Simulation summary

Measurements on Ni3TeO6 (R3) find a = 5.11, c = 13.74 Å (trigonal (rhombohedral lattice), corundum-related, 300 K, hexagonal setting, X-ray diffraction). trinickel tellurate (Ni3TeO6) [R3, no. 146] was studied in r2SCAN+D4, where its lattice constant a equals 5.089 Å and its lattice constant c equals 13.719 Å.
As measured, ThO2 (Fm-3m) has a shear modulus of 100 GPa (fluorite), a Young's modulus of 240 GPa (cubic), a Poisson's ratio of 0.28 (303 K, density 9700 kg/m3), a C11 of 367 GPa (fluorite, single crystal) and a C12 of 111.6 GPa (fluorite, single crystal, 300 K, time-domain Brillouin scattering). Within r2SCAN, fluorite thorium oxide is found to have an isotropic shear modulus of 93.9 GPa, an isotropic Young's modulus of 244 GPa, an isotropic Poisson's ratio of 0.297, an elastic constant C11 of 372 GPa, an elastic constant C12 of 114 GPa and an elastic constant C13 of 114 GPa.